According to r2SCAN, NbVReMoB4 [Amm2] (+1% biaxial strain in the (100) plane) has a volume per atom of 10 Å3/atom.
At the rev-vdW-DF2 level, hexagonal TaW3Se8 [P-6m2, #187] (-0.8% biaxial strain in the (0001) plane) shows a volume per atom of 21 Å3/atom.
At the PBEsol level, orthorhombic FeTe5 [Cmmm, #65] shows a volume per atom of 28 Å3/atom.
At the r2SCAN level, rhombohedral Hf4N3 [R-3m, #166] (-3% biaxial strain in the (0001) plane) shows a volume per atom of 13 Å3/atom.
At the PBEsol level, Al3W3Mo2 [Cmm2] shows a volume per atom of 15 Å3/atom.
According to HSE06, tetragonal K2HgSiTe4 [I-42m, #121] (+0.75% uniaxial strain along [001]) has a volume per atom of 34 Å3/atom.
At the PBEsol level, tetragonal LaMnNP [P4/nmm, #129] (no spin) shows a volume per atom of 14 Å3/atom.
According to PET-OMat-S (machine-learned potential), tetragonal YCo2As2 [I4/mmm, #139] has a volume per atom of 16 Å3/atom.
At the SevenNet-l3i5 (machine-learned potential) level, monoclinic Co2Ni2PtAl5 [P2/m, #10] shows a volume per atom of 12 Å3/atom.
According to HSE06+D3, Hf4ZrSSe9 [Cm] has a volume per atom of 25 Å3/atom.
At the vdW-DF-cx level, monoclinic VF4 [P2_1/c, #14] (spins ferromagnetic) shows a volume per atom of 13 Å3/atom. Experimentally, VF4 (P21/c) has a volume of 12.83 Å³/atom (diffraction).
According to r2SCAN, TiCr2Ag9 [P4/mmm] has a volume per atom of 17 Å3/atom.
At the r2SCAN level, tetragonal B7NP6 [I-4m2, #119] shows a volume per atom of 11 Å3/atom.
At the SevenNet-l3i5+D3(BJ) (machine-learned potential) level, PtS2 [R-3m] (at 2 GPa) shows a volume per atom of 20 Å3/atom. Experimentally, PtS2 (P-3m1) at ambient pressure has a volume of 18.26 Å³/atom (diffraction).
At the HSE06 level, rock-salt YSe [Fm-3m] shows a volume per atom of 24 Å3/atom. Experimentally, YSe (Fm-3m) has a volume of 23.19 Å³/atom (diffraction).
According to HSE06, MgHgCd2Te4 [R3m] has a volume per atom of 35 Å3/atom.
At the LDA level, cubic Kr [Fm-3m, #225] (at 4 GPa) shows a volume per atom of 29 Å3/atom.
According to r2SCAN, tetragonal K2GaH5 [P4/mmm, #123] (remark: doubtful: two programs disagree under PBEsol) has a volume per atom of 15 Å3/atom.
According to PBEsol, tetragonal ordered AlP0.5Sb0.5 [I-42d, #122] has a volume per atom of 24 Å3/atom.
According to PBEsol, orthorhombic CoNiAgCu [Pmm2, #25] (+0.5% uniaxial strain along [001]) has a volume per atom of 12 Å3/atom.
At the EAM (force field) level, monoclinic PtCu [C2, #5] shows a volume per atom of 13 Å3/atom.
At the r2SCAN+rVV10 level, trigonal Ca3Ag2Sn2As4 [P-3m1, #164] shows a volume per atom of 25 Å3/atom.
At the PBEsol level, monoclinic Y6ScAlN8 [P2/m, #10] shows a volume per atom of 13 Å3/atom.
At the MACE-MPA-0 (machine-learned potential) level, Ag2CuPS4 [Fmm2] shows a volume per atom of 21 Å3/atom.
According to r2SCAN+D3(BJ), triclinic C8H6O4 [P-1, #2] (at 1 GPa) has a volume per atom of 9 Å3/atom. In experiments on C8H6O4 (P-1) at ambient pressure, the volume is 9.85 Å³/atom (298 K, diffraction).
At the r2SCAN level, tetragonal Ti2Fe2Ir2SnAl [P-4m2, #115] (-1% uniaxial strain along [110]) shows a volume per atom of 14 Å3/atom.
According to PBEsol, monoclinic Cu2MnSiS3Se [Cm, #8] (at 5 GPa) has a volume per atom of 18 Å3/atom.
At the r2SCAN level, Ru2MoCrN4 [P-6m2] shows a volume per atom of 9 Å3/atom.
According to LDA, tetragonal Sc3PtAu2 [P4/mmm, #123] has a volume per atom of 18 Å3/atom.
According to PET-MAD-S 1.6 (machine-learned potential), monoclinic Al6PAs2Sb3 [Cm, #8] has a volume per atom of 26 Å3/atom.
At the OFR2 level, trigonal In3Al2BP6 [P3m1, #156] (at 6 GPa) shows a volume per atom of 20 Å3/atom.
According to HSE12, MAX-phase V2GaC (+2% biaxial strain in the (0001) plane) has a volume per atom of 12 Å3/atom.